First-principles data

MgPb3ZnTe5 in Cm; GGA-PBEsol; ρ$_{calc}$: 7.189 g/cc; average nearest-neighbor distance: 2.845 Å; lattice parameter a: 15.07 Å; lattice constant b: 4.439 Å; unit cell dimension c: 11.16 Å; conventional unit-cell parameter β: 123.4 degrees
Y3Sc3FeSb2 in Amm2; BLYP; computed bandgap: 0.0 eV
fcc Ni; r²SCAN; magnetization M: 0.7 μ_B/atom; vs measured: saturation moment per atom 0.6 μB (bulk value)
IrCo in R-3m, -2.4% biaxial strain in the (0001) plane; GGA-PBEsol; volume per atom: 12 Å3/atom
Pt$_3$Ta$_2$Se$_8$ in Pbam, -1% biaxial strain in the (001) plane; SevenNet-0+D3(BJ) (machine-learned potential); volume per atom: 21 Å3/atom
LiNaO in P4/nmm, -2.4% biaxial strain in the (001) plane; GGA-PBEsol; E$_{strain}$: 5.088 meV/atom; average in-plane stress (tensile positive): -3.167 GPa
GeSi$_2$N$_4$ in Pm, -0.75% biaxial strain in the (010) plane; GGA-PBE; volume per atom: 11 Å3/atom
W$_2$MoO$_9$ in Cmmm, +1.2% uniaxial strain along [010]; HSE06@PBE; computed minimum direct band gap: 2.577 eV
Gd$_2$CF$_2$ in P-3m1; GGA-PBEsol; volume per atom: 15 Å3/atom
Ta3SbN4O4 in Cm; r²SCAN (remark: doubtful); harmonic mean of the directional hole effective masses: 1.166 m₀
NbTi$_3$O$_8$ in P2/m, -1% biaxial strain in the (010) plane; GFN1-xTB (tight binding); N(E) within ~0.4 eV of E$_F$: 0.338 states/eV per atom; E$_{strain}$: 1.610 meV/atom; average in-plane stress (tensile positive): -2.402 GPa
four-layer hexagonal BaRuO$_3$, +3% biaxial strain in the (0001) plane; GGA-PBEsol; volume per atom: 14 Å3/atom; vs measured: unstrained BaRuO3 (R-3m): volume 13.78 Å³/atom (diffraction)
Ge$_3$Si$_5$ in Cm, +3% uniaxial strain along [100]; GW (G0W0@PBE); computed minimum direct band gap: 1.201 eV
GaAlN$_2$ in P3m1, +1% uniaxial strain along [1-100]; PET-OMat-S+D3(BJ) (machine-learned potential); E$_{strain}$: 1.075 meV/atom; σ (uniaxial, tension positive): 3.148 GPa
rock-salt AgCl, +2.4% biaxial strain in the (111) plane; GGA-PBE (remark: without LO-TO splitting); ω$_{max}$(Γ): 92 cm⁻¹; vs measured: unstrained AgCl (Fm-3m): highest zone-centre phonon 119 cm⁻¹ (25 K, far-infrared reflection)
Au$_4$Cu$_2$Pd$_3$Sb$_3$ in P3m1; GGA-PBE; lattice parameter a: 4.289 Å; unit cell dimension c: 15.86 Å; ρ$_{calc}$: 10.51 g/cc; average nearest-neighbor distance: 2.633 Å